Computed values

Compound	Symmetry	Case	Theory	Remark	Calculated bandgap energy [eV]	lab value
BaAg2BSe4	I-42m	-	HSE06	-	0.00	-
delta-GaSe	P6$_{3}$mc	2D sheet, 3 monolayers	r2SCAN+D3(BJ)	-	1.83	GaSe (P63mc): band gap 3.5 eV (film, 1 layer, 77 K, scanning tunnelling spectroscopy)
InGa2Al3P6	R3	-	HSE06	-	2.29	-
ZnSnO$_{3}$	Pnc2	(010) slab, 11.7 Å slab	HSE06	-	2.56	ZnSnO3 (phase not stated): band gap 3.5 eV (1e+20 carriers per cm³)
In$_{6}$NSbP$_{2}$As$_{2}$	Cm	-	LDA	-	0.00	-
Ag2SbS3	Imm2	-	HSE06	doubtful: the cell's symmetry or starting geometry may have kept it from a lower structure	0.00	-
Ca$_{6}$SnSiNF	F-43m	-	HSE06	-	0.67	-
ScAgSn	P6$_{3}$mc	(10-10) slab, 11.8 Å slab	HSE06	-	0.00	-